Computed values

When HfPbGe2O8 [Cmmm] is calculated with PBEsol, the mean atomic volume is 11.3 A^3/atom.
When Na2SnZrTe4 [P2/m] is calculated with LDA, the mean atomic volume is 28.8 A^3/atom.
We ran N12 on LaYAg2Te4 [P21] and found that its mean atomic volume is 29.9 A^3/atom.
We ran PET-OMat-S (machine-learned potential) on Hf2Nb2Zn [I4/mmm] and found that its mean atomic volume is 19.1 A^3/atom.
When Sn5SiN8 [Pm] is calculated with PBEsol, the mean atomic volume is 15.2 A^3/atom.
We ran r2SCAN-L on SrHfO3 [Cmcm] (-1.5% biaxial strain in the (001) plane) and found that its mean atomic volume is 13.1 A^3/atom.
When Ca2Pd4SiGeP2 [Amm2] is calculated with BEEF-vdW, the mean atomic volume is 18.0 A^3/atom.
We ran LDA on Ni3Ge [P63/mmc] and found that its mean atomic volume is 10.6 A^3/atom.
When SrMgAg [P4/nmm] is calculated with r²SCAN, the mean atomic volume is 28.6 A^3/atom.
When InGeSb2 [R-3m] is calculated with LAK, the mean atomic volume is 28.1 A^3/atom.
We ran r2SCAN+SOC on ReB2-type RuB2 and found that its mean atomic volume is 8.9 A^3/atom. In experiments on RuB2 (Pmmn), the volume is 8.97 Å³/atom (diffraction).
We ran PBEsol+D3 on GaAl3P2Bi2 [R3m] and found that its mean atomic volume is 25.7 A^3/atom.
When Cs2KRbAg2Sb2 [Pm] is calculated with PBEsol, the mean atomic volume is 37.7 A^3/atom.
When PbCl4 [C2/c] (at 3 GPa) is calculated with HSE06+D3(BJ), the mean atomic volume is 25.1 A^3/atom.
When MgSc2O [R-3m] is calculated with HSE06, the mean atomic volume is 17.2 A^3/atom.
When HfO2 [P42/nmc] (at 5 GPa) is calculated with r²SCAN, the mean atomic volume is 10.7 A^3/atom. Experimentally, HfO2 (P21/c) at ambient pressure has a volume of 11.53 Å³/atom (diffraction).
We ran HSE06 on Li2ZnGeTe4 [I-42m] and found that its mean atomic volume is 29.5 A^3/atom.
When RbCa2TaO5 [Immm] is calculated with r2SCAN+D3(BJ)-ATM, the mean atomic volume is 14.5 A^3/atom.
We ran optB88-vdW on Ca2LuS3 [P-3m1] and found that its mean atomic volume is 21.6 A^3/atom.
We ran PET-MAD-S 1.6 (machine-learned potential) on Si3As4 [Fd-3m] and found that its mean atomic volume is 19.8 A^3/atom.
When LaPt2Al3 [P6/mmm] is calculated with LDA, the mean atomic volume is 17.9 A^3/atom.
We ran PBEsol on TlIn4I4Br [Immm] and found that its mean atomic volume is 38.5 A^3/atom.
When Bi2O2Se [I4/mmm] (-1.5% biaxial strain in the (110) plane) is calculated with HSE06, the mean atomic volume is 18.0 A^3/atom. Experimentally, unstrained Bi2O2Se (I4/mmm) has a volume of 18.49 Å³/atom (diffraction).
We ran Hartree-Fock on BSi2As [I-42d] (-0.5% biaxial strain in the (100) plane) and found that its mean atomic volume is 16.7 A^3/atom.